CdSnSiO5 (space group No. 15) (uniaxially strained by -2.4% along [001]) was studied in r²SCAN+SOC, where its energy relative to the unstrained cell equals 4.203 meV/atom and its uniaxial stress, positive in tension equals -4.665 GPa.
NbRh3Ge2 (space group No. 123) was studied in MS-PBEl, where its density of states within about 0.2 eV of the Fermi level equals 0.803 states/eV per atom.
Within PBEsol, Al3BP3As (space group Pmm2) (+0.5% biaxial strain in the (001) plane) (remark: without LO-TO splitting) is found to have a top optical phonon of 636 cm⁻¹.
Rh3PtGa2 (space group No. 10) (biaxial ε∥ = +1%, (001) plane) was studied in TPSS, where its density of states within about 0.2 eV of the Fermi level equals 0.707 states/eV per atom.
ScPd2InGa2 (space group P-3m1) was studied in PBEsol+DMFT, where its largest lasting moment of a d shell in the paramagnet equals 0.018 μB, its largest instantaneous moment of a d shell equals 0.735 μB and its mass enhancement of the quasiparticles equals 1.009.
MoCuAl2 (space group No. 123) was studied in PBEsol, where its elastic constant C12 equals 135.4 GPa, its elastic constant C13 equals 130.0 GPa, its elastic constant C33 equals 231.4 GPa, its elastic constant C44 equals 113.6 GPa, its largest spin moment on one atom equals 0.206 μB and its Drude plasma energy (mean over directions) equals 4.807 eV.
Within r²SCAN, CdZn2SSe2 (space group No. 119) is found to have a calculated band gap of 1.61 eV.
Within PBEsol, ZGP (ZnGeP2) (space group No. 115) (biaxial ε∥ = +2%, (001) plane) is found to have a volume of 20.0 Å³ per atom. Measurements on unstrained ZnGeP2 (I-42d) find a volume of 20.05 Å³/atom (diffraction).
ZrV2NbN4 (space group No. 123) was studied in PBEsol (remark: not the ground state), where its density of states within about 0.2 eV of the Fermi level equals 0.737 states/eV per atom, its spin polarisation near the Fermi level equals 17.91 %, its shear modulus (Hill average) equals 154.4 GPa, its Young's modulus (Hill average) equals 391.3 GPa, its elastic constant C11 equals 491.3 GPa and its elastic constant C12 equals 249.3 GPa.
Within optB88-vdW, In2PtAg (space group No. 123) is found to have a density of states within about 0.2 eV of the Fermi level of 0.323 states/eV per atom.
Ti10CdIn (space group No. 12) was studied in OFR2, where its volume equals 17.4 Å³ per atom.
Within r²SCAN, Ti2AgCu (space group No. 99) is found to have a resistivity from phonons at 300 K (in the basal plane) of 17.69 μΩ cm, a resistivity from phonons at 300 K (along c) of 31.05 μΩ cm, an electron-phonon coupling constant λ of 0.285 and an electrons' mean free path at 300 K of 6.619 nm.
Fe2CoGe (space group No. 123) was studied in PBEsol, where its calculated band gap equals 0.00 eV.
Within LDA, Y2SnN (space group No. 166) is found to have a density of states within about 0.2 eV of the Fermi level of 0.272 states/eV per atom and a mean Fermi velocity of 6.300 10⁵ m/s.
CaCu2P4 (space group No. 139) was studied in PBEsol, where its bulk modulus equals 92 GPa.
Within HSE06, Sr4Pd4Sb3As (space group No. 44) is found to have a volume of 26.6 Å³ per atom.
SrMgZn2 (space group No. 38) was studied in MACE-MPA-0 (machine-learned potential), where its lowest optical phonon at the zone centre (negative if imaginary) equals 69.26 cm⁻¹.
Ge2Sn4SiC (space group No. 38) (uniaxially strained by -0.8% along [100]) was studied in WC, where its density of states within about 0.2 eV of the Fermi level equals 0.193 states/eV per atom.
Within r²SCAN, Y3GaSe2 (space group No. 71) (biaxial ε∥ = +1%, (001) plane) is found to have a lowest optical phonon at the zone centre (negative if imaginary) of 94.96 cm⁻¹.
LaRh2PtB (space group No. 123) (same cell size and shape as YRh2PtB) was studied in r²SCAN-L, where its calculated band gap equals 0.00 eV.
Ba2NF (space group No. 166) was studied in PBEsol (remark: without LO-TO splitting), where its top optical phonon equals 388 cm⁻¹.
Within MS-PBEl, Pt5AlGa (space group No. 123) is found to have a density of states within about 0.2 eV of the Fermi level of 0.687 states/eV per atom.
BaPtGa2 (space group No. 166) was studied in PBEsol, where its resistivity times mean free path, ρλ (mean over directions) equals 11.61 10⁻¹⁶ Ω m², its resistivity times mean free path, ρλ (in the basal plane) equals 9.092 10⁻¹⁶ Ω m², its resistivity times mean free path, ρλ (along c) equals 26.05 10⁻¹⁶ Ω m², its Poisson's ratio (Hill average) equals 0.313, its longitudinal speed of sound in a polycrystal equals 3.549 km/s and its transverse speed of sound in a polycrystal equals 1.850 km/s.
Within HSE12s, hexagonal InFeO3 (space group No. 194) (P = 12 GPa) (remark: not the ground state) is found to have a volume of 11.1 Å³ per atom. Experimentally, InFeO3 (P63/mmc) at ambient pressure has a volume of 11.67 Å³/atom (296 K, diffraction).